{"compound": "TlIn3SbBi3", "space_group": "Amm2", "system": "ε_biax = +3% in the (001) plane", "method": "PBE", "electronic density of states near the Fermi level (within about 0.2 eV) [states/eV per atom]": 0.435, "avg. in-plane stress (+ = tension) [GPa]": 1.229}
{"compound": "FePt", "space_group": "R-3m", "method": "PBEsol", "electronic density of states near the Fermi level (within about 0.2 eV) [states/eV per atom]": 0.769, "mean Fermi velocity ⟨vF⟩ [10⁵ m/s]": 4.398, "near-EF spin polarization [%]": -49.84, "maximum site-projected spin moment [μ_B]": 2.842, "observed": "FePt (chemically ordered): ordered moment = 2.8 μB (for Fe, neutron diffraction)"}
{"compound": "CSi3", "space_group": "P-3m1", "method": "r2SCAN", "electronic density of states near the Fermi level (within about 0.2 eV) [states/eV per atom]": 0.184}
{"compound": "Hf3S2Se3Te", "space_group": "P3m1", "method": "PBE+D3(BJ)", "remark": "doubtful", "electronic density of states near the Fermi level (within about 0.2 eV) [states/eV per atom]": 0.159}
{"compound": "Cu2NiSn", "space_group": "F-43m", "method": "PBEsol", "electronic density of states near the Fermi level (within about 0.2 eV) [states/eV per atom]": 0.393, "mean Fermi velocity ⟨vF⟩ [10⁵ m/s]": 8.338}
{"compound": "TiCu", "space_group": "P-6m2", "method": "PBEsol", "electronic density of states near the Fermi level (within about 0.2 eV) [states/eV per atom]": 1.081, "mean Fermi velocity ⟨vF⟩ [10⁵ m/s]": 2.910}
{"compound": "Hf2CoPtSi4", "space_group": "Pm", "method": "r2SCAN", "electronic density of states near the Fermi level (within about 0.2 eV) [states/eV per atom]": 0.373}
{"compound": "GeSn2C2", "space_group": "R3m", "method": "vdW-DF", "electronic density of states near the Fermi level (within about 0.2 eV) [states/eV per atom]": 0.295}
{"compound": "VWS2Se2", "space_group": "P3m1", "method": "r²SCAN+rVV10", "electronic density of states near the Fermi level (within about 0.2 eV) [states/eV per atom]": 0.111, "near-EF spin polarization [%]": -49.60, "maximum site-projected spin moment [μ_B]": 1.037}
{"compound": "IrO2", "space_group": "P42/mnm", "system": "+1% uniaxial strain along [001]", "method": "PBEsol", "electronic density of states near the Fermi level (within about 0.2 eV) [states/eV per atom]": 0.469, "energy relative to the unstrained structure [meV atom⁻¹]": 1.679, "uniaxial stress σ (positive in tension) [GPa]": 5.238}
{"compound": "Hf2Ti3B2C3", "space_group": "Cm", "system": "ε_biax = +1% in the (010) plane", "method": "LDA", "electronic density of states near the Fermi level (within about 0.2 eV) [states/eV per atom]": 0.312}
{"compound": "face-centered cubic Pd", "method": "PBEsol", "electronic density of states near the Fermi level (within about 0.2 eV) [states/eV per atom]": 2.127, "mean Fermi velocity ⟨vF⟩ [10⁵ m/s]": 2.969, "Hill-averaged shear modulus GH [GPa]": 53.73, "Young's modulus E in the Hill approximation [GPa]": 148.2, "elastic stiffness constant C11 [GPa]": 246.9, "elastic stiffness constant C12 [GPa]": 184.3, "observed": "shear modulus = 43.6 GPa (fcc, 298 K, annealed), Young's modulus = 115 GPa (fcc, 293 K, static), C11 = 227.1 GPa (single crystal, 300 K), C12 = 176.1 GPa (0 K, low-temperature limit)"}
{"compound": "B1 TaC", "method": "WC", "electronic density of states near the Fermi level (within about 0.2 eV) [states/eV per atom]": 0.314, "mean Fermi velocity ⟨vF⟩ [10⁵ m/s]": 9.590}
{"compound": "Cd3Y2Al3", "space_group": "P-6m2", "system": "on the lattice of Cd3Y2In3", "method": "PBEsol", "electronic density of states near the Fermi level (within about 0.2 eV) [states/eV per atom]": 0.595}
{"compound": "HfZr2Se6", "space_group": "P-3m1", "method": "r2SCAN", "remark": "doubtful", "electronic density of states near the Fermi level (within about 0.2 eV) [states/eV per atom]": 0.233}
{"compound": "KAgWCl6", "space_group": "F-43m", "method": "r2SCAN", "electronic density of states near the Fermi level (within about 0.2 eV) [states/eV per atom]": 0.858}